Computed values

At the DFT-r2SCAN level, orthorhombic HfWRe2N6 [No. 20] shows a volume of 11.3 Å³/atom.
According to DFT-HSE06, tetragonal Be2PoSe [No. 122] has a volume of 20.6 Å³/atom.
At the DFT-r2SCAN level, B1 RbH shows a volume of 27.1 Å³/atom. In experiments on RbH (Fm-3m), the volume is 27.35 Å³/atom (298 K, diffraction).
According to r²SCANh, Th3Sb4 [I-43d] has a volume of 30.1 Å³/atom. In experiments on Th3Sb4 (I-43d), the volume is 29.51 Å³/atom (diffraction).
According to DFT-r2SCAN, triclinic Sc4Zr3O12 [No. 2] has a volume of 11.7 Å³/atom.
At the DFT-PBEsol level, tetragonal TiNb3O [No. 129] shows a volume of 14.4 Å³/atom.
According to DFT-r2SCAN, orthorhombic BaWC2 [No. 62] has a volume of 19.8 Å³/atom.
According to DFT-HSE06, SrCaB12O8N8 [Pc] has a volume of 10.4 Å³/atom.
According to r²SCAN+U, rhombohedral BaCa2WO6 [No. 146] has a volume of 14.2 Å³/atom.
According to DFT-HSE06, orthorhombic WO3 [No. 45] has a volume of 16.4 Å³/atom. Measurements on WO3 (P21/c) find a volume of 13.22 Å³/atom (diffraction).
According to DFT-r2SCAN, orthorhombic VO2 [No. 60] has a volume of 9.8 Å³/atom. When VO2 (P21/c) is measured, the volume is 9.84 Å³/atom (diffraction).
According to HSE06+D3, Na3VOS3 [R3m] has a volume of 18.5 Å³/atom. In the lab, Na3VOS3 (Cmc21) shows a volume of 21.18 Å³/atom (diffraction).